[DFT-PBEsol] hexagonal Ti3C2As [P6_3/mmc]: average volume per atom = 12 A^3/atom
[DFT-PBEsol] tetragonal La3Cr2N6 [I4/mmm], spin polarization neglected: average volume per atom = 13 A^3/atom
[PET-OMat-S (machine-learned potential)] monoclinic sodium carbodiimide [C2/m]: average volume per atom = 13 A^3/atom
[PET-OMAD-S (machine-learned potential)] HfPd4Ga3 [R-3m]: average volume per atom = 15 A^3/atom
[PET-OMAD-S+D3(BJ) (machine-learned potential)] monoclinic InGa2Te3 [C2/m]: average volume per atom = 29 A^3/atom
[DFT-r2SCAN] orthorhombic tantalum monophosphide [Cmcm]: average volume per atom = 16 A^3/atom
[DFT-PBEsol] orthorhombic RhCuAl [Fmmm]: average volume per atom = 16 A^3/atom
[PET-OMat-S (machine-learned potential)] CoIn2 [Fddd]: average volume per atom = 19 A^3/atom; vs observed: volume = 18.46 Å³/atom (diffraction)
[DFT-r2SCAN] tetragonal SrMnP [P4/nmm], at a pressure of 4.5 GPa: average volume per atom = 20 A^3/atom
[DFT-PBEsol] rhombohedral PbCd4S5 [R3m]: average volume per atom = 26 A^3/atom
[DFT-HSE06] Sc3Ru2Ga [P4/mmm], -2% biaxial strain in the (001) plane: average volume per atom = 17 A^3/atom
[DFT-HSE06] trigonal ScTiPbN [P-3m1]: average volume per atom = 16 A^3/atom
[PET-MAD-S 1.6 (machine-learned potential)] triclinic Ag2ZnGeSe2Te2 [P1]: average volume per atom = 28 A^3/atom
[DFT-r2SCAN] orthorhombic ordered Ba0.75Sr0.25O [Cmmm]: average volume per atom = 20 A^3/atom
[PET-OMat-S (machine-learned potential)] cubic Ni7Mg [Fm-3m], -0.5% isotropic strain within the (001) plane: average volume per atom = 11 A^3/atom
[DFT-PBEsol] rhombohedral Nb3WS6 [R3]: average volume per atom = 17 A^3/atom
[DFT-r2SCAN] tetragonal Pd4NiAgSn2 [P4/nmm]: average volume per atom = 16 A^3/atom
[DFT-PBEsol] monoclinic Sr2FeCuO4 [C2/m], at a pressure of 4.5 GPa: average volume per atom = 14 A^3/atom
[DFT-r2SCAN] tetragonal MgScTa [I4mm]: average volume per atom = 21 A^3/atom
[DFT-HSE06] cubic CaPbY4O8 [F-43m]: average volume per atom = 16 A^3/atom
[r2SCAN+rVV10] orthorhombic titanium(II) chloride [Fmm2], -0.5% isotropic strain within the (010) plane: average volume per atom = 19 A^3/atom
[DFT-PBEsol] tetragonal CoPt2 [I4_1/amd], spin polarization neglected: average volume per atom = 13 A^3/atom
[MACE-MPA-0 (machine-learned potential)] Mn6Bi2P [P-62m]: average volume per atom = 16 A^3/atom
[r2SCAN+D3(BJ)] triclinic C18H12N2Se2 [P-1] (remark: doubtful: it relaxed to a cell whose proportions differ from the given one's by over 8%): average volume per atom = 11 A^3/atom
[DFT-HSE06] monoclinic Sc4SnSbTe2 [P2/m]: average volume per atom = 25 A^3/atom
[DFT-PBEsol] rhombohedral In7NAs6 [R3m], +1.6% isotropic strain within the (0001) plane: average volume per atom = 27 A^3/atom
[DFT-r2SCAN] tetragonal LaMnSiN [P4/nmm] (remark: doubtful): average volume per atom = 16 A^3/atom
[BEEF-vdW] LiNbPt2 [P4/mmm], +1% biaxial strain in the (001) plane: average volume per atom = 15 A^3/atom
[rev-vdW-DF2] trigonal Pb2TeSe6 [P-31m]: average volume per atom = 26 A^3/atom
[DFT-PBEsol] trigonal MgCd2Zn3S6 [P3m1], -1% isotropic strain within the (11-20) plane: average volume per atom = 21 A^3/atom
[SevenNet-0 (machine-learned potential)] tetragonal TaPd6Bi [P4/mmm]: average volume per atom = 17 A^3/atom
[DFT-r2SCAN] rhombohedral Zn3In2Se6 [R3], [11-20] axis strained uniaxially by +0.75%: average volume per atom = 26 A^3/atom